{"compound": "TlAuSe", "space_group": "P4/nmm", "method": "BEEF-vdW", "remark": "doubtful: it relaxed to a cell whose proportions differ from the given one's by over 8%; without LO-TO splitting", "top optical phonon [cm-1]": 122}
{"compound": "CuLi7", "space_group": "Cmmm", "method": "HSEsol", "calculated band gap [eV]": 0.0}
{"compound": "InGaS3", "space_group": "Cmc21", "system": "-2.4% biaxial strain in the (010) plane", "measured": "unstrained InGaS3 (P61): band gap = 2.73 eV (imaging spectroscopic ellipsometry)", "method": "HSE06+D3(BJ)", "calculated smallest direct gap [eV]": 3.217}
{"compound": "Ti2GaN", "space_group": "R-3m", "method": "HSE06 hybrid DFT", "lowest optical phonon at the zone centre (negative if imaginary) [cm⁻¹]": 133.4}
{"compound": "ZnCaO2", "space_group": "Pmmn", "system": "(001) in-plane biaxial strain of -1.2%", "method": "PET-OMAD-S (machine-learned potential)", "energy relative to the unstrained cell [meV/atom]": 2.924, "mean in-plane stress, positive in tension [GPa]": -3.440}
{"compound": "Al6GaP4As3", "space_group": "R3m", "method": "DFT (PBEsol)", "energy of formation [eV/atom]": -0.5}
{"compound": "Nb7Ru", "space_group": "Im-3m", "method": "HISS", "calculated band gap [eV]": 0.0}
{"compound": "SnO", "space_group": "Pca21", "system": "+3% uniaxial strain along [100]", "measured": "unstrained SnO (P4/nmm): refractive index = 2.78 (at 589 nm)", "method": "rev-vdW-DF2", "onset of strong absorption (10 per μm) [eV]": 2.709, "reflectance at 589 nm [%]": 25.70, "refractive index at 589 nm": 3.051, "extinction coefficient at 589 nm": 0.115, "refractive index at 193 nm": 1.673, "extinction coefficient at 193 nm": 1.261}
{"compound": "LiErNiSn", "space_group": "F-43m", "method": "r2SCAN meta-GGA", "energy of formation [eV/atom]": -0.7}
{"compound": "La2Si2O7", "space_group": "C2/m", "measured": "La2Si2O7 (phase not stated): refractive index = 1.752 (at 589 nm, least principal value)", "method": "HSE06+BSE", "remark": "doubtful", "binding energy of the lowest direct exciton [eV]": 0.962, "energy of the lowest bright exciton [eV]": 5.458, "refractive index at 589 nm with excitons": 1.781}
{"compound": "Nb4B2TiSe", "space_group": "P-6m2", "method": "MACE-MPA-0 (machine-learned potential)", "remark": "without LO-TO splitting", "top optical phonon [cm-1]": 490}
{"compound": "PdCaBN", "space_group": "P4/nmm", "method": "HSE06 hybrid DFT", "energy of formation [eV/atom]": -1.0}